First-principles data

compound	space group	case	functional	remark	result	expt.
Ba2ThTe4	Cmmm	-	HSE06 hybrid DFT	-	theoretical smallest valence-to-conduction band separation at the same k-point 2.30 eV	-
K2Pb2Se3	I2_13	-	r²SCAN+rVV10	-	total magnetic moment per atom 0.00 μB per atom	-
Hf2Ni2IrPt3	Cmmm	-	r2SCAN meta-GGA	-	V/N 14.9 Å³/atom	-
Mg2Rh2Zn3Pb	P63/mmc	no spin	r2SCAN meta-GGA	-	heat of formation -0.21 eV atom⁻¹	-
Fe5Sc3O12	Ia-3d	-	r²SCAN+U	-	mass per unit volume 4.60 g/cc	-
vacancy-ordered double perovskite K2SnBr6	Fm-3m	-	HSE06 hybrid DFT	-	theoretical bandgap 2.11 eV	-
PbReO4Cl	P6_3/m	-	r²SCAN+rVV10	-	V/N 18.2 Å³/atom	PbReO4Cl (Pmn21): volume = 17.10 Å³/atom (173 K, diffraction)
LaFeSiH	P4/nmm	-	r2SCAN meta-GGA	-	largest local moment 2.49 Bohr magnetons; saturation magnetization 0.00 T; unsigned degree of spin polarisation at EF 0.0 %	-
Cs2CrTiCl6	C2/m	-	r²SCAN+rVV10	the magnetic order is undecided	total magnetic moment per atom 0.00 μB per atom	-
LiNbN2	R-3m	-	r2SCAN meta-GGA	-	mass per unit volume 5.10 g/cc; energy above the convex hull of competing phases 42 meV/atom; atomization energy per atom 5.50 eV atom⁻¹	-
Mo2ZnN	P-3m1	-	r2SCAN meta-GGA	-	V/N 12.6 Å³/atom	-
ZrTeI	P-1	-	r2SCAN meta-GGA	-	mass per unit volume 5.55 g/cc; energy above the convex hull of competing phases 48 meV/atom; atomization energy per atom 4.13 eV atom⁻¹; D(EF) 0.11 per eV per atom	-
HoAl3	P6_3/mmc	-	DFT (PBE)	-	K0 74 GPa	-
CaSc2I6	P312	-	r²SCAN+rVV10	-	mass per unit volume 4.51 g/cc; atomization energy per atom 3.60 eV atom⁻¹	-
HgHfSe2	R-3m	-	HSE06 hybrid DFT	-	theoretical smallest valence-to-conduction band separation at the same k-point 0.79 eV	-
Si2CS2	I-4m2	-	HSEsol	-	V/N 16.8 Å³/atom	-